Calculated properties

compound, space group, case, theory, remark, result, expt.
SnGe2SeTe2, P3m1, "neutral Ge-on-Se antisite, 24-atom cell, from the pure elements", PBE, doubtful, defect formation energy 1.74 eV, -
PbBiFeZrO6, Imm2, -, r²SCAN, -, volume 14.2 Å³ per atom, -
ilmenite nickel titanate(0001) surface, -, 4.5 Å thin film, PBE, not the ground state, magnetic moment per atom 0.40 Bohr magnetons per atom, -
dhcp lanthanum(0001) surface, -, 15.2 Å thin film, PBE, -, surface energy γ 0.69 J/m^2, -
Mg2SiGeN4, Pc, -, PBE, -, formation enthalpy -0.83 eV/atom, -
ScCd3(0001) surface, P63/mmc, 4.8 Å thin film, PBEsol, -, surface energy γ 0.95 J/m^2, -
AgCoNiAl3, P3m1, -, PBE, -, electronic DOS in a window of about ±0.2 eV centered on the Fermi energy 0.457 states/eV per atom, -
SrPbTi2O6, I4mm, -, HSE06, -, theoretical largest spacing between adjacent energy levels near the Fermi level 3.304 eV; theoretical gap between the highest occupied and lowest unoccupied levels 3.304 eV, Pb0.5Sr0.5TiO3 (alloy): optical gap = 3.55 eV (film)
HfNi2Sb(10-10) surface, P63/mmc, 7.2 Å thin film, r²SCAN, -, surface energy γ 2.08 J/m^2, -
Mg2PBr, P-6m2, -, PBEsol, -, lattice parameter along the a axis 4.584 Å; c-axis length 5.329 Å; ρ 2.731 g/cm3; avg. NN distance r_NN 2.647 Å; average nearest-neighbor distance around Br (CN = 5) 2.654 Å, -
ordered SnS1.25Se0.75, R3m, -, HSE06, -, theoretical energy gap 1.42 eV, "SnS1.25Se0.75 (alloy, P-3m1): optical gap = 1.71 eV (300 K, piezoreflectance)"
CoCuAl, I4mm, "(110) surface, 10.0 Å film", WC, doubtful: it includes the strain energy of another functional's geometry, surface energy γ 2.18 J/m^2, -
InAl2As3, I-4m2, -, PBEsol, -, lattice parameter along the a axis 4.105 Å; c-axis length 17.43 Å; ρ 4.450 g/cm3; avg. NN distance r_NN 2.490 Å; average nearest-neighbor distance around Al (CN = 4) 2.471 Å, -
SnSi6Ge7, Cm, "neutral Ge self-interstitial (Ge_i), 42-atom simulation cell, with respect to the elemental phases", PBEsol, doubtful: it includes the strain energy of another functional's geometry, defect formation energy 2.17 eV, -
HfNF, F-43m, "(110) surface, 16.3 Å film", HSE06@PBE, -, theoretical lowest direct bandgap 4.611 eV, -
KI, Fm-3m, "(001) surface, 18.0 Å film", LAK, doubtful: it includes the strain energy of another functional's geometry, surface energy γ 0.14 J/m^2, "surface energy = 0.139 J/m² ((001) face, extrapolated to 0 K, cleavage or contact angle)"
Hf2CoCuGe2, R3m, -, PBE, -, electron effective mass m* 0.48 m_0, -
orthorhombic germanium selenide, -, "atomically thin sheet, 3 monolayers", HSE06@PBE, -, theoretical lowest direct bandgap 1.435 eV, "GeSe (Pnma): smallest direct gap = 1.52 eV (nanostructure, 4 layers, diffuse reflectance)"
CdHgSeTe, R3m, "substitutional In impurity at the Cd site (InCd), 1 out of 7", PBEsol, -, substitutional energy 0.61 eV, -
In2Ga2AlP5(11-20) surface, R3m, 7.9 Å thin film, r²SCAN, -, E_vac − E_CBM 3.99 eV, -
ZrSeTe, P3m1, "atomically thin sheet, 2 monolayers", PBE+D3(BJ), doubtful, electron work function 4.88 eV, -
ZrPtSe3Te, P3m1, "neutral antisite Se on the Pt sublattice (SePt), 24-atom simulation cell, with respect to the elemental phases", r2SCAN+D3(BJ), -, defect formation energy 1.89 eV, -
LiGaSe2, I-42d, "(110) surface, 8.3 Å film", PBEsol, -, VBM depth below vacuum 6.06 eV, -
Cd4HgTeSe4, Cm, -, PET-OMat-S+D3(BJ) (machine-learned potential), -, volume 30.0 Å³ per atom, -
α-cristobalite silica(100) surface, P41212, 7.6 Å thin film, Tersoff (force field), -, surface energy γ 1.29 J/m^2, SiO2 (phase not stated): mean surface energy = 0.287 J/m² (surface free energy in vacuo)
YSc3In4O12, R3, -, PBE, -, volume 12.9 Å³ per atom, -
InGa3As3Sb, Cm, -, PBEsol, -, lattice parameter along the a axis 13.78 Å; lattice constant b 4.161 Å; c-axis length 7.211 Å; lattice parameter β (conventional cell) 99.82 °, -
InLiO, P4/mmm, "neutral In-on-Li antisite, under -1.5% of biaxial strain in the (001) plane (on the ordered crystal's own axes), 24-atom cell, from the pure elements", SCAN, doubtful: the cell isn't fully relaxed, defect formation energy 1.68 eV, -
Y2Sc3InN6, Cm, -, PBE, -, formation enthalpy -1.43 eV/atom, -
RuCoGeSi, P21, "(100) surface, 4.6 Å film", LDA, -, electronic DOS in a window of about ±0.2 eV centered on the Fermi energy 1.084 states/eV per atom; max. atomic spin moment m_s 0.000 Bohr magnetons; spin polarization around the Fermi energy -2.36 %, -
Mo2S2SeTe, P3m1, "substitutional Bi impurity at the Se site (BiSe) (site 1 of 2), 1 out of 6", LDA, doubtful: it includes the strain energy of another functional's geometry, substitutional energy 2.06 eV, -
CsRbSnClI5, Imm2, -, PBE, -, highest zone-center phonon frequency of the computed cell 242.4 cm^-1, -